[r2SCAN meta-GGA] SnGe3Si2N8 [Pm], neutral N vacancy (site 2 of 8), 28-atom cell: theoretical maximum gap around the Fermi energy = 0.587 eV, theoretical E_gap (HOMO-LUMO) = 0.000 eV
[GGA-PBE] vacancy-ordered double perovskite Rb2PtCl6 [Fm-3m], Se substituting for Cl, 4.17% Se: theoretical maximum gap around the Fermi energy = 0.559 eV, theoretical E_gap (HOMO-LUMO) = 0.000 eV
[GGA-PBE] Zn2InAl3O8 [P1], N substituting for O (site 1 of 8), 1 in 16: theoretical maximum gap around the Fermi energy = 1.408 eV, theoretical E_gap (HOMO-LUMO) = 0.366 eV
[HSE06@PBE] β-HfNCl, V_{Hf}^{0}, (0001) biaxial strain ε = +1.6% (indexed on the ordered crystal's axes), 24 atoms per cell: theoretical maximum gap around the Fermi energy = 2.354 eV, theoretical E_gap (HOMO-LUMO) = 1.148 eV, M_tot per cell = 2 μ_B, largest on-site spin moment = 0.187 μ_B [measured: undoped HfNCl (β, R-3m): band gap = 3.5 eV (indirect, approximate)]
[GGA-PBE] hexagonal LaH2F [P6/mmm]: theoretical maximum gap around the Fermi energy = 2.508 eV, theoretical E_gap (HOMO-LUMO) = 2.508 eV
[GGA-PBEsol] monoclinic ordered In0.2Ga0.8P [Cm]: theoretical maximum gap around the Fermi energy = 1.102 eV, theoretical E_gap (HOMO-LUMO) = 1.102 eV
[GGA-PBE] monoclinic SnPtS2Se2 [P2/m], S_{Se}^{0}, 24 atoms/cell: theoretical maximum gap around the Fermi energy = 0.384 eV, theoretical E_gap (HOMO-LUMO) = 0.384 eV
[PBE0] trigonal In5AlN6 [P3m1], As_{N} (site 1 of 6), 1 out of 18: theoretical maximum gap around the Fermi energy = 1.225 eV, theoretical E_gap (HOMO-LUMO) = 1.225 eV
[HSE06@PBE] Mg3Cd2Zn3Se8 [Cmm2]: theoretical maximum gap around the Fermi energy = 2.452 eV, theoretical E_gap (HOMO-LUMO) = 2.452 eV
[GGA-PBEsol] LiHS [Pmc21], neutral H vacancy (site 1 of 2), 24-atom cell: theoretical maximum gap around the Fermi energy = 3.199 eV, theoretical E_gap (HOMO-LUMO) = 0.000 eV
[GGA-PBE] rhombohedral Li2TaNbO6 [R3], Zr_{Nb}, 1 out of 4: theoretical maximum gap around the Fermi energy = 3.451 eV, theoretical E_gap (HOMO-LUMO) = 0.000 eV
[GGA-PBE] wurtzite GaP [P6_3mc]: theoretical maximum gap around the Fermi energy = 1.272 eV, theoretical E_gap (HOMO-LUMO) = 1.272 eV [measured: GaP (wurtzite, P63mc): band gap = 2.13 eV (nanostructure, 4 K)]